DFT results

According to r2SCAN, orthorhombic MgInH5 (Immm) has a volume of 12.0 Å³ per atom.
At the MACE-MPA-0 (machine-learned potential) level, monoclinic MnNi2Co3 (C2/m) shows a volume of 11.2 Å³ per atom.
According to HSE06+D3, triclinic C4H5F3O3 (P-1) (remark: doubtful: two programs disagree under rVV10) has a volume of 9.7 Å³ per atom. Experiment gives it a volume of 9.98 Å³/atom (100 K, diffraction).
According to rMS-RPBEl, orthorhombic Ti5In3 (Cmmm) has a volume of 18.7 Å³ per atom.
According to optB88-vdW, orthorhombic tantalum(IV) selenide (Fmm2) (+2% biaxial strain in the (010) plane) has a volume of 24.0 Å³ per atom. Experiment gives unstrained TaSe2 (P63/mmc) a volume of 21.75 Å³/atom (diffraction).
At the PBEsol level, trigonal NaBaVF6 (P312) (+0.5% biaxial strain in the (0001) plane) shows a volume of 16.4 Å³ per atom.
According to r²SCAN+D3(BJ), trigonal La2SbBr2 (P-3m1) has a volume of 34.7 Å³ per atom.
At the r2SCAN level, rhombohedral Ti3NiS6 (R-3) (-0.8% biaxial strain in the (0001) plane) shows a volume of 16.7 Å³ per atom. In the lab, unstrained Ti3NiS6 (R-3) shows a volume of 16.95 Å³/atom (diffraction).
At the MACE-MPA-0 (machine-learned potential) level, rhombohedral TiBi2ScO6 (R3) (remark: doubtful: it relaxed to a cell whose proportions differ from the given one's by over 8%) shows a volume of 13.6 Å³ per atom.
According to r2SCAN, trigonal MgCdBe2S4 (P3m1) has a volume of 19.0 Å³ per atom.
According to SCAN+rVV10, pyrite-type manganese ditelluride has a volume of 27.6 Å³ per atom. In experiments on it, the volume is 27.89 Å³/atom (diffraction).
At the PBE+U level, monoclinic TlPVO4 (C2/c) shows a volume of 16.1 Å³ per atom.
At the r2SCAN level, Ti3GaC (Pm-3m) shows a volume of 14.3 Å³ per atom.
According to PET-OMat-S (machine-learned potential), rhombohedral Ca3Ni8In (R3m) (at 5 GPa) has a volume of 14.3 Å³ per atom.
According to r2SCAN, rhombohedral Zn5S3Se2 (R3m) (-0.75% uniaxial strain along [0001]) has a volume of 20.7 Å³ per atom.
At the HSE06 level, Pd7Ge3Si (P-6m2) shows a volume of 15.3 Å³ per atom.